alpha-tungstia in P4/nmm, -1% biaxial strain in the (001) plane; PBEsol; lattice constant a: 5.284 Å; cell parameter along the c axis: 3.949 Å; density: 6.982 g/cc; average distance from each atom to its closest neighbor: 1.826 Å; smallest first-neighbour distance of oxygen: 1.764 Å; distance from oxygen to the furthest atom in its first coordination sphere: 1.888 Å [experimental value: unstrained WO3 (P21/c): density = 7.16 g/cm³ (crystalline, approximate); unstrained WO3 (P4/nmm): a = 5.303, c = 3.935 Å (diffraction)]
TaNbCo$_4$ in P-6m2, -0.8% biaxial strain in the (0001) plane; PBE; lattice constant a: 4.728 Å; cell parameter along the c axis: 7.777 Å; density: 11.24 g/cc; average distance from each atom to its closest neighbor: 2.491 Å; smallest first-neighbour distance of tantalum: 2.768 Å; distance from tantalum to the furthest atom in its first coordination sphere: 2.914 Å